Crystal & Symmetry & Method & Remark & ΔEf [eV/atom] & expt. \\
\hline
4H-BaRuO3 & - & GGA-PBEsol & - & -1.9 & - \\
CaMnTe2 & C2/m & LDA & doubtful: it includes the strain energy of another functional's geometry & -0.8 & - \\
ordered Sn0.375Ge0.625 & P-43m & GGA-PBE & - & 0.0 & - \\
sulvanite-type Cu3TaS4 & P-43m & r2SCAN+D3(BJ)-ATM & - & -0.8 & - \\
ordered GeZr0.5Ti0.5O3 & P4mm & GGA-PBE & doubtful: it includes the strain energy of another functional's geometry & -2.2 & - \\
ordered In0.5Al0.5 & Cmmm & r²SCAN & doubtful: it includes the strain energy of another functional's geometry & 0.3 & - \\
CdHgAsF & P-6m2 & PBE+D3(BJ) & - & -0.6 & - \\
Ca3W2O9 & R-3c & GGA-PBE & doubtful: it includes the strain energy of another functional's geometry & -2.5 & - \\
RbLaRu2O6 & P4/mmm & optB86b-vdW & doubtful: it includes the strain energy of another functional's geometry & -1.9 & - \\
ordered Mg0.25Cd0.5Zn0.25Te & Cm & GGA-PBE & - & -0.6 & - \\
ordered Mg0.5Cd0.5Se & I-42d & PET-OMAD-S+D3(BJ) (machine-learned potential) & - & -0.8 & - \\
HfSiO4 & F-43m & GGA-PBE & - & -3.1 & HfSiO4 (I41/amd): formation enthalpy -2050 kJ/mol (powder, 298 K, drop solution calorimetry) \\